Simulation summary

formula & space group & case & functional & result & experimental value \\
\hline
cadmium(II) iodide (CdI2) & R-3m & - & rVV10 & lattice constant a 4.312 Å; cell length c 40.89 Å; mass per unit volume 5.543 g cm⁻³; mean NN distance 3.043 Å & CdI2 (hexagonal): density = 5.64 g/cm³ (298 K) \\
B31 nickel monosilicide & - & - & r²SCAN & lattice constant a 5.092 Å; cell parameter along the b axis 3.357 Å; cell length c 5.566 Å; mass per unit volume 6.059 g cm⁻³; mean NN distance 2.264 Å; shortest center-to-vertex distance in the Ni coordination polyhedron 2.264 Å & a = 5.175, b = 3.332, c = 5.609 Å (diffraction, on the paper's own axes), density = 5.92 g/cm³ (orthorhombic, theoretical density) \\
AuIn2 & Pnma & -3% (001) biaxial strain & r²SCAN & lattice constant a 7.296 Å; cell parameter along the b axis 4.049 Å; cell length c 9.032 Å; mass per unit volume 10.62 g cm⁻³; mean NN distance 2.842 Å; shortest center-to-vertex distance in the Au coordination polyhedron 2.772 Å & unstrained AuIn2 (Fm-3m): density = 10.3 g/cm³ \\
plutonium trifluoride (PuF3) & P6_3/mmc & under uniaxial strain of +2.4% in the [11-20] direction & GGA-PBEsol & lattice constant a 4.058 Å; cell length c 7.097 Å; mass per unit volume 9.709 g cm⁻³; mean NN distance 2.335 Å; shortest center-to-vertex distance in the F coordination polyhedron 2.333 Å; longest F–X distance (X = first-shell neighbor) 2.695 Å & unstrained PuF3 (P63/mmc): a = 4.095, c = 7.255 Å, density = 9.488 g/cm³ \\